formula, symmetry, system, method, remark, result, experiment
AgCu2Sn, R3m, at 4 GPa, PBEsol, -, mean density of states in a window of roughly ±0.2 eV centred on E_F 0.213 states/eV per atom, -
CdI2-type RhTe2, -, +2.4% (0001) biaxial strain, PBEsol, -, mean density of states in a window of roughly ±0.2 eV centred on E_F 0.548 states/eV per atom; avg. Fermi velocity v_F 6.358 10⁵ m/s; strain energy E_s 10.95 meV atom⁻¹; mean in-plane normal stress in the tension-positive convention 2.903 GPa, -
TaWMo2, "P2/m, #10", -, PBE, -, v_t (polycrystal) 2.825 km s⁻¹; Debye temperature derived from elastic moduli 370.0 K, -
RbInTe2, "I4/mcm, #140", -, LDA, -, hole eff. mass (directional harmonic avg.) 0.675 m_0, -
rhombohedral BaTiO3, -, -, PBEsol, -, average electronic part of the relative permittivity 5.570; n_∞ (orientational average) 2.360; linear birefringence (e-ray index minus o-ray index) -0.146, "BaTiO3 (P4mm): size of the birefringence = 0.07 (single crystal); BaTiO3 (perovskite): refractive index = 2.4 (optical); BaTiO3 (tetragonal perovskite, P4mm): electronic permittivity = 5.3 (single crystal, ellipsometry)"
HgZnSeTe, "R3m, #160", "-3% biaxial strain parallel to (10-10), zero out-of-plane strain", PBEsol, without LO-TO splitting, highest-frequency Γ mode without LO–TO splitting 196 1/cm, -
Mo3ReS8, -, "freestanding sheet, isotropic in-plane strain of -1%", PBE, -, mean density of states in a window of roughly ±0.2 eV centred on E_F 0.469 states/eV per atom, -
cinnabar HgTe, -, -, PBE+D3(BJ), doubtful, m_e* 0.29 m_0, "HgTe (F-43m): electron mass = 0.029 m_e (2e+15 carriers per cm³, bulk)"
CoPd, P-6m2, -1.2% uniaxial strain along [11-20], PET-OMat-S (machine-learned potential), -, volume 13.3 Å³ per atom, -
Sn4SSe7, "C2, #5", at the lattice parameters of Ge4SSe7, HSE06@PBE, -, calculated band gap E_g 2.02 eV, -
B1 CsCl, -, under uniaxial strain of -1% in the [111] direction, GW (G₀W₀@PBE), -, calculated minimum direct energy gap 7.656 eV, unstrained CsCl (Pm-3m): band gap = 8.1 eV
Mg7MnAs4, "P-42m, #111", -, LDA, -, mean density of states in a window of roughly ±0.4 eV centred on E_F 0.457 states/eV per atom; spin polarisation of the electronic states near the Fermi level -21.04 %; largest local spin magnetic moment μ_spin 3.804 μB, -
Zn2STe, P-4m2, -1.5% biaxial strain in the (110) plane, GLLB-SC, -, hole eff. mass (directional harmonic avg.) 0.272 m_0, -
Ni6GaBi, "Pmm2, #25", -, PET-OMat-S (machine-learned potential), -, isotropic shear modulus μ (Hill approximation) 41.49 GPa; E_VRH 114.4 GPa, -
Ta2Mo4Co7, "R3m, #160", -, PW91, -, magnetization M 0.09 μB per atom, -
Ti2SeS, "P-6m2, #187", -, PBE, -, volume 16.0 Å³ per atom, -